First-principles data

PaAu<sub>2</sub>K<sub>2</sub>Te<sub>4</sub> [C2/m] by r2SCAN+rVV10 -> atomic volume 32.5 Å³ per atom
Ca2Au2SbAs [P3m1] by DFT (r2SCAN) -> atomic volume 23.9 Å³ per atom
Mn<sub>2</sub>CuBr<sub>5</sub> [Cm] by r2SCAN+U+rVV10 -> atomic volume 31.4 Å³ per atom
GaPbBrCl<sub>2</sub> [P2<sub>1</sub>/m] by r2SCAN+rVV10 -> atomic volume 32.5 Å³ per atom
WRh5Pt2 [I4/mmm] by DFT (r2SCAN) -> atomic volume 14.3 Å³ per atom
Ba<sub>3</sub>Ge<sub>2</sub>Si [Pnma] by DFT (r2SCAN) -> atomic volume 33.6 Å³ per atom
LiTiSn(PO4)3 [R3c] by DFT (r2SCAN) -> atomic volume 12.6 Å³ per atom
MnCrVSi [F-43m] by DFT (r2SCAN) -> atomic volume 11.8 Å³ per atom
TmPt2B [P6222] by DFT (r2SCAN) -> atomic volume 15.9 Å³ per atom
RuPuAgO<sub>6</sub> [C2/c] by DFT (r2SCAN) -> atomic volume 13.3 Å³ per atom
ZrS<sub>2</sub> [P2<sub>1</sub>/m] by DFT (r2SCAN) -> atomic volume 20.6 Å³ per atom
V2CSb [P63/mmc] by DFT (r2SCAN) -> atomic volume 13.6 Å³ per atom
Ni<sub>5</sub>Fe<sub>2</sub> [C2/c] by DFT (r2SCAN) -> atomic volume 10.9 Å³ per atom
KGaP2S7 [C2] by DFT (r2SCAN) -> atomic volume 24.3 Å³ per atom
Zn<sub>2</sub>MnSr<sub>2</sub>As<sub>2</sub>O<sub>2</sub> [I4/mmm] by DFT (r2SCAN) -> atomic volume 17.7 Å³ per atom
Fe<sub>8</sub>NbMg<sub>3</sub> [R3m] by DFT (r2SCAN) -> atomic volume 14.0 Å³ per atom
RuNiY<sub>2</sub> [P4/mmm] by DFT (r2SCAN) -> atomic volume 19.4 Å³ per atom
PaO<sub>2</sub>Cl [Cmcm] by r2SCAN+rVV10 -> atomic volume 19.5 Å³ per atom
Zn<sub>3</sub>Rh<sub>2</sub>Ni<sub>2</sub> [C2/m] by DFT (r2SCAN) -> atomic volume 12.6 Å³ per atom
SnTe<sub>2</sub> [R-3m] by r2SCAN+rVV10 -> atomic volume 31.6 Å³ per atom
W<sub>2</sub>Fe<sub>2</sub>Ca<sub>3</sub>O<sub>12</sub> [Pm] by r2SCAN+U -> atomic volume 12.0 Å³ per atom
MnPb<sub>3</sub>Br<sub>8</sub> [C222] by r2SCAN+U+rVV10 -> atomic volume 35.1 Å³ per atom
TiRb<sub>2</sub>Si<sub>6</sub>O<sub>15</sub> [Cc] by DFT (r2SCAN) -> atomic volume 14.3 Å³ per atom [observed: volume = 14.15 Å³/atom (diffraction)]
Fe<sub>3</sub>Sc<sub>2</sub>Si [P6<sub>3</sub>/mmc] by DFT (r2SCAN) -> atomic volume 14.5 Å³ per atom